| Formula | Symmetry | System | lab value | Theory | Remark | Result |
|---|---|---|---|---|---|---|
| Cs2KAt3 | #164 | - | - | DFT-PBEsol | - | V/N 54.8 Å³ per atom |
| RhPdNi2Ge2 | #99 | - | - | DFT (LDA) | - | formation enthalpy -0.50 eV per atom |
| zinc-blende InP | F-43m | - | band gap = 1.34 eV (298 K) | TPSS | - | calculated minimum direct energy gap 0.595 eV |
| Ca2MnO3 | #71 | - | - | DFT-r2SCAN | - | calculated VBM–CBM gap 0.00 eV |
| BaSrLaRuO6 | R3 | +3% uniaxial strain along [11-20], other dimensions held | - | MACE-MPA-0 (machine-learned potential) | not the ground state; without LO-TO splitting | maximum zone-center phonon frequency (no LO-TO splitting) 671 cm-1 |
| chalcopyrite MgSiAs2 | - | - | band gap = 1.83 eV | GW (G0W0 from PBEsol) | - | calculated minimum direct energy gap 1.702 eV |
| CaTlO6I | P312 | - | - | PBEsol+D3 | without LO-TO splitting | maximum zone-center phonon frequency (no LO-TO splitting) 632 cm-1 |
| Ba2IrNiO6 | Fm-3m | +1% biaxial strain in the (001) plane | - | DFT-r2SCAN | doubtful: two programs disagree under PBEsol | magnetic moment per atom 0.50 μB per atom |
| BeSeO4 | #82 | - | BeSeO4 (phase not stated): refractive index = 1.542 (at 589 nm, only one index listed) | DFT-PBEsol | - | mean long-wavelength refractive index 1.681; birefringence Δn (ne − no) 0.030 |
| Al3BP3As | #25 | - | - | PET-OMat-S (machine-learned potential) | without LO-TO splitting | maximum zone-center phonon frequency (no LO-TO splitting) 635 cm-1 |
| LaIrH6 | R-3m | +2.4% biaxial strain in the (11-20) plane | - | vdW-DF-cx | - | V/N 9.4 Å³ per atom |
| MgMoN2 | P63/mmc | +1% uniaxial strain along [0001] | - | DFT-r2SCAN | - | mean transverse normal strain -0.113 % |
| Ti3Mo5 | #69 | - | - | DFT-HSE06 | - | V/N 15.5 Å³ per atom |
| V2Cu3Pd3 | #21 | - | - | DFT-HSE06 | not the ground state | magnetic moment per atom 0.68 μB per atom |
| AlO | #139 | - | - | revPBE0 | - | calculated minimum direct energy gap 5.078 eV |
| LaTi2Co2 | #69 | - | - | vdW-DF-cx | - | density of electronic states g(E) within roughly 0.4 eV on either side of the Fermi level 0.922 states/eV per atom |
| spinel Sc2MgSe4 | - | - | - | DFT-PBEsol | - | V/N 24.4 Å³ per atom |
| wurtzite BeO | P63mc | +6.75% shear strain between [1-100] and [11-20] | unstrained BeO (P63mc): band gap = 10.59 eV (ground-state structure, not zinc-blende) | r2SCAN+D3(BJ)-ATM | - | calculated VBM–CBM gap 8.40 eV |
| SiSTe | R-3m | - | - | vdW-DF-cx | - | density of electronic states g(E) within roughly 0.2 eV on either side of the Fermi level 0.330 states/eV per atom |
| Zn6Te5Se | #8 | - | - | DFT-PBEsol | - | formation enthalpy -0.43 eV per atom |
| CsRbLi4BiSb | #25 | - | - | DFT-HSE06 | - | V/N 31.6 Å³ per atom |
| Mo3S2SeTe3 | Cm | - | - | DFT (LDA) | - | calculated minimum direct energy gap 1.082 eV |
| TaNi | #123 | - | - | PET-OMat-S (machine-learned potential) | - | elastic stiffness constant C11 299.3 GPa; elastic stiffness constant C12 128.6 GPa; elastic stiffness constant C13 131.7 GPa; elastic stiffness constant C33 288.2 GPa; elastic stiffness constant C44 102.2 GPa |
| Zn3SnS4 | #121 | - | - | DFT-r2SCAN | - | min. optical phonon freq. at Γ (imag. as negative) 53.57 cm-1 |
| Sc3Pd2Cu | #123 | - | - | DFT (LDA) | - | calculated VBM–CBM gap 0.00 eV |
| Zr4PtCu | #123 | - | - | DFT-PBEsol | - | calculated VBM–CBM gap 0.00 eV |
| MgY2HfO6 | #148 | - | - | r2SCAN+D3(BJ)-ATM | - | calculated minimum direct energy gap 5.110 eV |
| MgCd2S2Te | P3m1 | at 1.5 GPa | - | GW (G0W0 from PBE) | - | calculated VBM–CBM gap 0.80 eV |
| HfZrS4 | #10 | - | - | r2SCAN+D3(BJ) | - | mass density 4.830 g/cm³; mean nearest-neighbor separation 2.544 Å; a-axis length 6.325 Å; unit-cell parameter b 3.653 Å; lattice parameter c 12.03 Å; β (conventional cell) 100.1 degrees |
| Ca2RuZn3 | R-3m | - | - | DFT-r2SCAN | - | phonon-limited in-plane resistivity ρab at 300 K 48.39 μΩ-cm; c-axis ρe-ph at 300 K 31.35 μΩ-cm; dimensionless electron–phonon coupling λel-ph 0.405; electronic mean free path ℓ at 300 K 6.018 nm |
| AlCo3Ge2 | P6/mmm | - | - | DFT-PBEsol | - | K0 174 GPa |
| Ag2SnTe3 | Imm2 | - | - | DFT-PBEsol | - | formation enthalpy -0.08 eV per atom |